Calculated properties

compound; space group; case; functional; remark; result; experiment
Rb2LaYO4; #10; -; LDA; doubtful: it includes the strain energy of another functional's geometry; formation enthalpy -2.94 eV/atom; -
RaSr4O5; #12; -; r²SCAN; -; average of the 6 shortest interatomic distances from the Ra site 2.765 Å; -
Zr8V; I4/mmm; +3% biaxial strain in the (001) plane; v2-sregTM; -; DOS within ~0.2 eV of EF 1.552 states/eV per atom; -
YB6; Pm-3m; -; MVS; -; DOS within ~0.2 eV of EF 0.115 states/eV per atom; -
CsMg3CdP3; #25; -; EV93; -; effective mass of electrons 0.40 m_0; -
Zr3NbTa6Si8; P1; -; r²SCAN; -; mean atomic volume 16.3 Å3/atom; -
willemite-II Si3N4; -; +1% biaxial strain in the (001) plane; MACE-MPA-0+D3(BJ) (machine-learned potential); -; mean atomic volume 9.7 Å3/atom; unstrained Si3N4 (P63/m): volume = 10.39 Å³/atom (150 K, diffraction)
AgInSe2; #74; -; HSE06; -; computed band gap Eg 0.00 eV; AgInSe2 (chalcopyrite, I-42d): band gap = 1.24 eV (direct)